When MoTe2 (1T', P21/m) is measured, the optical gap is 0.06 eV (monolayer, mechanically exfoliated, approximate, FTIR absorption). rev-vdW-DF2 gives an ultrathin sheet of monoclinic molybdenum(IV) telluride (2L) a calculated energy gap of 0.00 eV. Experimentally, bulk SnCu3 (Cmcm) has a band gap of 0 eV (metallic, no gap). WC predicts that ε-SnCu3(100) surface [Pmmn, orthorhombic] (slab thickness = 6.4 Å) has a calculated energy gap of 0.00 eV. Experimentally, bulk GaN (2H, P63mc) has a band gap of 3.4 eV. PBE+D3 gives wurtzite gallium mononitride(10-10) surface (slab thickness = 5.6 Å) a calculated energy gap of 1.87 eV. HSE06 hybrid DFT predicts that Al3PAs2(100) surface [I-4m2, tetragonal] (slab thickness = 4.0 Å) has a calculated energy gap of 2.67 eV. DFT-LDA predicts that SnSi2Ge3(11-20) surface [P3m1, trigonal] (H-capped slab of thickness 6.1 Å) has a calculated energy gap of 1.41 eV. Experimentally, bulk CdSe (wurtzite, P63mc) has a band gap of 1.73 eV (at Γ). HSE06@PBE predicts that wurtzite cadmium(II) selenide(10-10) surface (slab thickness = 11.2 Å) has a calculated energy gap of 1.95 eV. Experiment gives WS2 (R3m) an optical gap of 2.02 eV (film, 1 layer, photoluminescence band centre). PBE0@PBE predicts that an ultrathin sheet of rhombohedral tungsten(IV) sulfide (2L) has a calculated energy gap of 2.57 eV. HSE06 hybrid DFT predicts that SnGeO4 [Cmmm, orthorhombic] has a calculated energy gap of 2.78 eV. r2SCAN+rVV10 gives B11 AgZr(001) surface (slab thickness = 13.1 Å) a calculated energy gap of 0.00 eV. PBE+D4 predicts that LiNa2F3 [P-3m1, trigonal] has a calculated energy gap of 6.52 eV. Measurements on bulk InN (zincblende, F-43m) find a band gap of 0.61 eV (direct). PBE+D3(BJ) gives cubic indium mononitride(110) surface (slab thickness = 10.6 Å) a calculated energy gap of 0.45 eV. Measurements on Al0.5In0.5P (alloy, F-43m) find a smallest direct gap of 2.61 eV (film, 6e+17 carriers per cm³, p-type cladding layer in laser structure, photoreflectance). r2SCAN meta-GGA predicts that CuPt-ordered AlInP2 has a calculated energy gap of 1.67 eV. DFT (PBEsol) predicts that Ag2GdLi [P4/mmm, tetragonal] has a calculated energy gap of 0.00 eV. DFT (PBE) gives TiW2HfO8(010) surface [Cmmm, orthorhombic] (slab thickness = 3.4 Å) a calculated energy gap of 0.00 eV. HSE06@PBE predicts that the (11-20) surface of wurtzite SnC [P63mc] (5.3 Å film, hydrogen-capped) has a calculated energy gap of 3.84 eV. PW91 gives B2 PdAl [Pm-3m, cubic] a calculated energy gap of 0.00 eV. As measured, bulk SiO2 (hexagonal, P3121) has a band gap of 8.9 eV (direct). r2SCAN+D4 predicts that the (0001) surface plane of low quartz (silicon(IV) oxide) (slab thickness = 9.1 Å) has a calculated energy gap of 4.41 eV. DFT-LDA predicts that Sn2GeSi [Cm, monoclinic] has a calculated energy gap of 0.00 eV. Experiment gives bulk HfO2 (phase not stated) a band gap of 5.8 eV. DFT (PBEsol) predicts that the (100) surface of HfO2 [P42/nmc] (8.9 Å film) has a calculated energy gap of 3.26 eV. HSE06@PBE gives a sheet of MoSeTe [P-3m1] (3 layers) a calculated energy gap of 1.00 eV. Experiment gives bulk KF (rock salt, Fm-3m) a band gap of 10.8 eV (mostly low-temperature values). PW91 predicts that the (110) surface of KF [Fm-3m] (3.8 Å film) has a calculated energy gap of 4.82 eV. Experiment gives bulk PtAl2 (Fm-3m) a band gap of 0 eV (a metal, no gap). DFT-LDA predicts that fluorite-type platinum dialuminide(110) surface (slab thickness = 12.6 Å) has a calculated energy gap of 0.00 eV. DFT (PBE) gives Pt3Co2Fe(010) surface [C2/m, monoclinic] (slab thickness = 7.6 Å) a calculated energy gap of 0.00 eV. optB86b-vdW gives NiLaBP(100) surface [P4/nmm, tetragonal] (slab thickness = 12.1 Å) a calculated energy gap of 0.00 eV.